DFT results

Formula, Space group, Functional, Minimum direct band gap (evGW0) [eV], observed
SnP₂S₆, R3, evGW0 from r2SCAN, 2.94, -
potassium gold selenide KAuSe₂, P4/mbm, evGW0 from r2SCAN, 2.32, -
AlGeSe, P-3m1, evGW0 from r2SCAN, 1.88, -
3R-MoS2, R3m, evGW0 from r2SCAN, 2.16, -
lithium lanthanum arsenide Li₃LaAs₂, P3̄m1, evGW0 from r2SCAN, 1.59, -
magnesium aluminum sulfide MgAl₂S₄, Pc, evGW0 from r2SCAN, 6.03, "MgAl2S4 (Pnma): optical gap 4.33 eV (at 13 K, by optical absorption, on a single crystal)"
Hf₂ON₂, C2/m, evGW0 from r2SCAN, 4.04, -
MgB₄O₇, Cmcm, evGW0 from r2SCAN, 10.84, -
CaLaMgTaO₆, P2₁, evGW0 from r2SCAN, 7.38, -